Task: estimate the result of a mean-field microkinetic model on r2SCAN+rVV10//rev-vdW-DF2 (worse than guessing on published processes) for AB-type thermal ALD of IrAl on Al/Ir-terminated IrAl(110) (A = IrF<sub>6</sub>, B = Al(CH<sub>3</sub>CH(CH<sub>2</sub>)CH<sub>3</sub>)3) (doses: 10 Pa for 2 s then 100 Pa for 10 s, with 5 s purges) (remark: this model missed its lab check; saturation is unsure, as dense layers rebuild the surface; no growth of IrAl, with solid AlF3 favoured; that may be false, as this functional puts deposition too far uphill).
Answer: net GPC (Al, 100 °C) 0.00 atoms/nm², net GPC (Ir, 100 °C) 0.00 atoms/nm², net GPC (Al, 300 °C) 0.00 atoms/nm² and net GPC (Ir, 300 °C) 0.00 atoms/nm²

Task: estimate the harmonic transition-state theory on RPBE//rev-vdW-DF2 result for the reaction Rh(EtCp)(CO)2* → Rh(CO)2* + (EtCp)* on Rh(111) precovered with 1.3 (EtCp) per nm² (A = 1.57 nm²) (remark: only an estimate, as no saddle converged; may be too fast, as any rise to the separated fragments isn't counted).
Answer: lg(k<sub>fwd</sub>/s⁻¹) at 200 °C -4.4, lg(k<sub>fwd</sub>/s⁻¹) at 300 °C -1.5, lg(k<sub>fwd</sub>/s⁻¹) at 400 °C 0.6 and log10 of the reactive uptake coefficient at 300 °C, excluding site blocking by the layer -11.9

Task: estimate the r2SCAN+rVV10//rev-vdW-DF2 result for SiH<sub>2</sub>I on tetragonal WSi<sub>2</sub>(112), Si-terminated, precovered with N(CH<sub>3</sub>)<sub>2</sub> (4.0 nm⁻²) (A = 1.24 nm²) (remark: the same calculation in rev-vdW-DF2 missed its lab check on clean surfaces; an adsorbed state may be short-lived).
Answer: adsorption energy difference from the bare surface (positive if weaker) 0.51 eV

Q: What does r2SCAN+rVV10 give for the band of the Hf-O stretch of O bonded to Hf and Y (one mode per cell) at the reacting site after the step Y-O-H* + HfCl4 → Y-O-HfCl3* + HCl (earlier: YCp3 binds at O-H and loses Cp as CpH, then H2O replaces the grafted group's Cp with OH, releasing CpH (twice)) on hydroxylated α-cristobalite SiO<sub>2</sub>(101) (single silanols, 4.9 OH/nm²) (simulation cell of 1.6 nm²) (remark: not checked against measurements; one OH had gained or lost an atom beforehand, which the equation doesn't show; the product may have lower forms)?
A: The IR intensity per cell with the field normal to the surface is 110 km/mol.

Q: What does r2SCAN ΔSCF give for a complex of a substitutional tantalum impurity at the hafnium site and a substitutional lanthanum impurity at the hafnium site in HfZrO<sub>4</sub> (Pc) (polar orthorhombic phase, Hf and Zr in alternate (001) planes, charge -2, atom: O with 1 Ta at 2.06 Å, 2 Zr at 2.09 to 2.33 Å, 1 La at 2.29 Å and 2 O at 2.36 to 2.40 Å, 2.1 Å from the defect) (remark: such values missed their lab check; the ground state's spin is unsure)?
A: The O 1s core-level shift relative to the same site in the perfect crystal is -0.21 eV, the O 1s core-level shift with respect to the site-averaged pristine bulk value is -0.43 eV, the initial-state term of ΔE<sub>B</sub>(O 1s) (defective minus perfect crystal, same site) is -0.04 eV and the final-state relaxation contribution to the O 1s BE shift from the perfect-lattice value at the same site is -0.17 eV.

Task: estimate the binary-encounter-Bethe (BEB) theory on G0W0 levels//ωB97X-D3(BJ) result for gaseous MoOCl2 (name: dichlorooxomolybdenum) (remark: not checked against measurements).
Answer: electron-impact ionisation rate coefficient for Maxwellian electrons at kT = 2 eV 2.5e-16 m³/s, electron-impact ionisation rate coefficient for Maxwellian electrons at kT = 3 eV 2.3e-15 m³/s, electron-impact ionisation rate coefficient for Maxwellian electrons at kT = 5 eV 1.6e-14 m³/s and electron-impact ionisation rate coefficient for Maxwellian electrons at kT = 10 eV 8.8e-14 m³/s

Q: What does r2SCAN+rVV10 give for an F atom (bonded to Mo, and to Zn of the surface; one of 2 alike) of intact adsorbed MoF6 on wurtzite ZnO(10-10) bearing 11.9 F per nm² after fluorination (0.75 nm⁻² coverage) (remark: the surface is metastable, as it has a lower form; partly dissociated, with a bond stretched by over 18%; at best metastable, as a reacted form is lower; a bond of the surface opens)?
A: The F–Mo bond length is 1.98 Å, the fluorine–zinc bond distance to the surface is 2.15 Å and the z coordinate relative to the highest non-hydrogen atom of the slab without adsorbate is -0.5 Å.

Q: What does HSE06-D3(BJ)//r2SCAN+rVV10 with a CCSD(T) cluster correction give for the etch step (*N)3SiF + HCl(g) → (*N)2SiClF + *NH (HCl breaking the Si-N back bond) on β-Si3N4(10-10) with 4.5 NH2 and 4.5 NH per nm² (1.32 nm² cell) (remark: not checked against measurements; a proton is already shared or passed in the adsorbed state)?
A: The E<sub>ads</sub> of the reactant (negative if bound) is -1.22 eV.

Task: estimate the optB88-vdW//rev-vdW-DF2 result for the reaction HCOOH* → HCO* + OH* on Ru(0001) precovered with 5.9 CH3 per nm² (1.02 nm² cell) (remark: the same calculation in rev-vdW-DF2 missed its lab check on clean surfaces' barriers; any barrier to entering the layer is left out).
Answer: apparent activation barrier, referenced to the gas-phase reactant -0.65 eV

Q: What does r2SCAN give for an O atom (bonded to 3 Ga at 1.84 to 2.10 Å) in glassy Ga<sub>2</sub>O<sub>3</sub> (quenched structure 8, no defects) (remark: such values missed their lab check; a learned potential made the glass)?
A: The nuclear quadrupole coupling constant C_Q of ¹⁷O is 5.18 MHz and the electric field gradient asymmetry parameter is 0.40.

Task: estimate the r2SCAN result for Mo<sub>3</sub>Si (Pm-3n) (crystallizing in a Cr<sub>3</sub>Si-type lattice).
Answer: lattice parameter along the a axis 4.885 Å
As measured, Mo3Si (Pm-3n) has a = 4.89 Å.

Task: estimate the HSE06 ΔSCF on r2SCAN+rVV10 geometries result for a surface Si atom (bonded to 3 Si, and to Si of the adsorbate; 1.1 Å below the adsorbate-free surface's top heavy atom) beside reacted SiH2Cl2 (split into ClH2Si (on Si) and Cl (on Si)) on clean Si(111)(2×2), adatom–rest-atom model (0.65 nm⁻² coverage) (remark: its lab check passed, but had no case like this; the real surface's full reconstruction is left out; other products may be lower).
Answer: Si 2p3/2 binding energy (referenced to the vacuum level of the adsorbate-free surface, calibrated to one measured line) 104.19 eV and ΔBE(Si 2p3/2) vs. the substrate peak 0.08 eV

Task: estimate the HSE06 result for a substitutional molybdenum impurity at the zirconium site in monoclinic ZrO<sub>2</sub> (charge +1, spin 1/2, about C1 symmetry, nucleus: O with 1 Mo at 2.03 Å and 3 Zr at 2.20 to 2.33 Å, 2.03 Å from the atom with the most spin).
Answer: Fermi contact hyperfine coupling a<sub>iso</sub> of ¹⁷O 1.04 MHz, ¹⁷O dipolar hyperfine coupling T (A∥ = a<sub>iso</sub> + 2T) -3.83 MHz, ¹⁷O NQCC -2.71 MHz, asymmetry parameter η 0.76, Voronoi spin population of the atom 0.018 electrons and l = 1 component of the spin population in the atom's PAW sphere 0.002 electrons

Task: estimate the LAK on r2SCAN geometries result for an O atom (neighbours Zn at 2.00 Å (which has 4 O), In at 2.03 Å (5 O), In at 2.23 Å (6 O), In at 2.39 Å (6 O); 2.11 Å from the defect) at an O vacancy (charge +2; the missing O was bonded to 4 In; nearest metals In at 1.8 Å, In at 2.4 Å, In at 2.9 Å, In at 3.0 Å and Zn at 3.2 Å) in amorphous In-Zn oxide (In:Zn = 5:1) (remark: such values missed their lab check; a learned potential made the glass).
Answer: nuclear quadrupole coupling constant C_Q of ¹⁷O -1.52 MHz and electric field gradient asymmetry parameter 0.16

Task: estimate the DD-RSH-CAM result for a substitutional rhodium impurity at the indium site in InAl<sub>3</sub>P<sub>4</sub> (P-43m) (chemically ordered alloy).
Answer: nearest-neighbour distance d<sub>NN</sub> of Rh (neighbour: P), charge +2 2.27 Å, Δr(Rh) from the lattice site, q = +2 0.02 Å, nearest-neighbour distance d<sub>NN</sub> of Rh (neighbour: P), charge +1 2.29 Å, Δr(Rh) from the lattice site, q = +1 0.08 Å, nearest-neighbour distance d<sub>NN</sub> of Rh (neighbour: P), charge 0 2.33 Å and Δr(Rh) from the lattice site, q = 0 0.01 Å

Q: What does PBE0-D3(BJ)//ωB97X-D3(BJ) give for gaseous Hf(GeH3)(NMe2)3 (name: tris(dimethylamido)(germyl)hafnium) (remark: not checked against measurements; the ion is at best metastable)?
A: The anion vertical detachment energy is 0.57 eV.